DFT results

1. AsF4 (P1), at 3 GPa: SOGGA computed direct band gap 4.476 eV
2. MgHgO2 (R-3m), at 4 GPa: HSE06 hybrid DFT computed direct band gap 3.633 eV
3. Pb₅SSe₃Te (No. 107), uniaxial ε_[001] = -2.25%, ε⊥ = 0: HSE06 hybrid DFT computed direct band gap 0.649 eV, E_strain 2.919 meV/atom, uniaxial stress (tension positive) -1.543 GPa
4. RbKSb₂S₄ (No. 5): HSE06 hybrid DFT computed direct band gap 2.514 eV
5. zinc-blende cadmium sulfide (No. 216), ε_biax = +3% in the (111) plane: DD-PBE0 computed direct band gap 1.844 eV; vs expt.: unstrained CdS (zincblende, F-43m): band gap 2.4 eV (300 K, direct)
6. Ag₂CuAsSe₄ (No. 82): TASK (remark: doubtful: the gap is so narrow that the bands may be crossed or inverted) computed direct band gap 0.115 eV
7. ordered Mg₀.₅Zn₀.₅O (No. 129), at 1.5 GPa: revPBE0 computed direct band gap 5.586 eV; vs expt.: Mg0.5Zn0.5O (alloy, P63mc): band gap 4.5 eV (film)
8. delafossite AgAlO2 (R-3m), -1.5% biaxial strain in the (10-10) plane: GW (G0W0 from HSE06) computed direct band gap 4.011 eV
9. BAl₂As₂Sb (No. 6): B1WC computed direct band gap 1.757 eV
10. TlPS₂TeSe (No. 1): SCAN+rVV10 computed direct band gap 0.890 eV
11. AlGaSb₂O₈ (No. 3), ε_biax = -1% in the (001) plane: HSE06 hybrid DFT computed direct band gap 3.823 eV
12. ordered Ge₀.₅Si₀.₅O₂ (No. 65), +1.5% shear, axes [001] and [100]: r2SCAN meta-GGA computed direct band gap 3.967 eV
13. LaHAt₂ (No. 194): DFT-LDA computed direct band gap 2.781 eV
14. BN (boron nitride) (No. 42), at 2 GPa: DFT-LDA computed direct band gap 4.418 eV; vs expt.: BN (hexagonal (layered), P63/mmc): smallest direct gap 6.42 eV (film, 300 K, photocurrent excitation spectroscopy)
15. CsSrIrH₆ (No. 216): HSE06 hybrid DFT computed direct band gap 4.261 eV
16. SnSi₂ (No. 119), at 6 GPa: DFT-LDA (remark: doubtful: the gap is so narrow that the bands may be crossed or inverted) computed direct band gap 0.191 eV
17. Hg4Zn2S3Se3 (P3m1): HSE06 hybrid DFT computed direct band gap 0.437 eV
18. Mg₃ZnSTe₃ (No. 160): DFT-LDA computed direct band gap 1.419 eV
19. wurtzite GaN (P63mc): DD-r2SCANH computed direct band gap 3.703 eV; vs expt.: band gap 3.4 eV (2H)
20. AgY₂AsTe₂ (No. 119), cell parameters taken from AgIn₂AsTe₂: HSE06 hybrid DFT computed direct band gap 1.917 eV
21. Sc₂InYN₄ (No. 160): evGW0@r2SCAN computed direct band gap 2.559 eV
22. ZrPd₂O₆ (No. 162), +0.5% strain applied along the [11̄00] axis: r2SCAN meta-GGA computed direct band gap 1.512 eV
23. Na₂S (sodium sulfide) (No. 136): HSE06 hybrid DFT computed direct band gap 2.824 eV
24. CsNaPdH₂ (No. 107), ε_biax = -1.5% in the (001) plane: HSE06 hybrid DFT computed direct band gap 1.583 eV